Computed values

| compound | space group | method | result | experimental value |
|---|---|---|---|---|
| La₃Pb | Pm3̄m | GGA-PBEsol | near-Fermi-level density of states (DOS, window half-width ≈ 0.4 eV) 1.214 states/eV per atom | - |
| fct PtFe | - | GGA-PBE | near-Fermi-level density of states (DOS, window half-width ≈ 0.4 eV) 0.758 states/eV per atom; spin polarization near the Fermi level -40.85 %; max. atomic spin moment ms 2.944 μ_B | ordered moment = 2.8 μB (for Fe, by neutron diffraction, on a bulk sample) |